Within DFT-PBE, HfZrPt3Ni3 (P63/mmc) is found to have a unit-cell edge length a of 5.566 Å and a cell parameter along the c axis of 8.906 Å.
MoSi7C8 (R3m) was studied in DFT (r2SCAN), where its unit-cell edge length a equals 3.087 Å, its cell parameter along the c axis equals 61.93 Å, its density equals 3.787 g cm⁻³, its mean distance to the closest neighbouring atom equals 1.894 Å, its shortest Mo–neighbor distance in the first coordination shell equals 2.009 Å and its longest Mo–neighbour distance in the first coordination sphere equals 2.113 Å.
Within DFT-PBE, La2Co3 (Cmce) (+1% biaxial strain in the (001) plane) is found to have a unit-cell edge length a of 4.817 Å, a b of 10.42 Å, a cell parameter along the c axis of 7.664 Å, a density of 7.854 g cm⁻³, a mean distance to the closest neighbouring atom of 2.623 Å and a shortest Co–neighbor distance in the first coordination shell of 2.408 Å. As measured, La2Co3 (Cmce) has a = 4.853, b = 10.35, c = 7.801 Å (diffraction, on the paper's own axes).
Within DFT-PBE, zircon GdVO4 ((110)-plane biaxial strain: -2%) is found to have a unit-cell edge length a of 7.307 Å, a cell parameter along the c axis of 6.250 Å, a density of 5.423 g cm⁻³, a mean distance to the closest neighbouring atom of 1.827 Å, a shortest V–neighbor distance in the first coordination shell of 1.719 Å and a longest V–neighbour distance in the first coordination sphere of 1.719 Å. In the lab, unstrained GdVO4 (zircon type, I41/amd) shows a = 7.211, c = 6.35 Å (X-ray diffraction). In the lab, unstrained GdVO4 (zircon, I41/amd) shows a density of 5.48 g/cm³ (single crystal).
Within PBE+D3(BJ), BiSbTe3 (P2_1/m) ((001)-plane biaxial strain: +1%) is found to have a unit-cell edge length a of 7.558 Å, a b of 4.353 Å, a cell parameter along the c axis of 10.37 Å, a density of 7.148 g cm⁻³, a mean distance to the closest neighbouring atom of 3.030 Å and a shortest Te–neighbor distance in the first coordination shell of 2.946 Å.
GeSi5N8 (I-4) was studied in DFT-PBE, where its unit-cell edge length a equals 6.536 Å, its cell parameter along the c axis equals 6.585 Å, its density equals 3.838 g cm⁻³, its mean distance to the closest neighbouring atom equals 1.758 Å, its shortest N–neighbor distance in the first coordination shell equals 1.740 Å and its longest N–neighbour distance in the first coordination sphere equals 1.847 Å.
Within DFT-PBEsol, GePb5C5Sn (Cm) (+2% biaxial strain in the (001) plane) is found to have a unit-cell edge length a of 6.770 Å, a b of 11.71 Å, a cell parameter along the c axis of 6.561 Å, a density of 8.740 g cm⁻³, a mean distance to the closest neighbouring atom of 2.301 Å and a shortest Ge–neighbor distance in the first coordination shell of 2.570 Å.
Sr2PbTi3O9 (P4/mmm) (under 8 GPa) was studied in DFT (r2SCAN), where its unit-cell edge length a equals 3.871 Å, its cell parameter along the c axis equals 11.62 Å, its density equals 6.390 g cm⁻³, its mean distance to the closest neighbouring atom equals 2.092 Å, its shortest Ti–neighbor distance in the first coordination shell equals 1.928 Å and its longest Ti–neighbour distance in the first coordination sphere equals 1.953 Å.